Computed values

r²SCAN+rVV10 predicts that a substitutional As impurity at the S site (site 2 of 5) in Nb2W2S5Se3 (space group Pm, monoclinic) (site fraction 1/10) has a mean density of states in a window of roughly ±0.4 eV centred on EF of 0.484 states/eV per atom. DFT (r2SCAN) predicts that the (010) surface of TiCoAl4 (space group Amm2) (9.8 Å film) has a WF of 4.25 eV. DFT (PBEsol) gives CoNi3 (space group Imm2, orthorhombic) a magnetization M of 0.91 μB per atom. Experiment gives Co0.25Ni0.75 (alloy, fcc, Fm-3m) a saturation moment per atom of 0.876 μB (298 K). AM05 predicts that a substitutional Br impurity at the O site in Zr3O (space group P6322, hexagonal) (site fraction 1/6) (remark: doubtful: it includes the strain energy of another functional's geometry) has a substitution energy of 5.84 eV. DFT (r2SCAN) gives zircon gadolinium vanadate a V/N of 13.7 A^3/atom. Experiment gives it a volume of 13.86 Å³/atom (293 K, diffraction). DFT-LDA gives Ti4N3 (space group I4/mmm, tetragonal) a calculated VBM–CBM gap of 0.00 eV. DFT (r2SCAN) gives a (110) film of Ni3InAl2 (~8 Å thick, indexed on the ordered crystal's axes, outermost Al replaced by Mg) a mean density of states in a window of roughly ±0.2 eV centred on EF of 0.452 states/eV per atom. hybrid DFT (HSE06) predicts that Pu2RuOsB8 (space group Amm2, orthorhombic) (remark: not the ground state) has a magnetization M of 0.84 μB per atom. DFT (r2SCAN) predicts that a (010) film of CaO3 (approx. thickness 9 Å, Se instead of the outermost O) has an ionisation energy of 6.13 eV. DFT (r2SCAN) predicts that Ti2Ir13Rh (space group Amm2, orthorhombic) (well-separated dopants) has a minimum Rh–Rh separation of 4.706 Å. DFT-LDA predicts that a substitutional As impurity at the Sn site in L12 Pd3Sn (space group Pm-3m, cubic) (site fraction 1/8) (remark: doubtful: it includes the strain energy of another functional's geometry) has a substitution energy of 1.31 eV. hybrid DFT (HSE06) gives a substitutional P impurity at the N site (site 5 of 6) in TaMo7N8 (space group Cm, monoclinic) (site fraction 1/16) a substitution energy of 2.15 eV.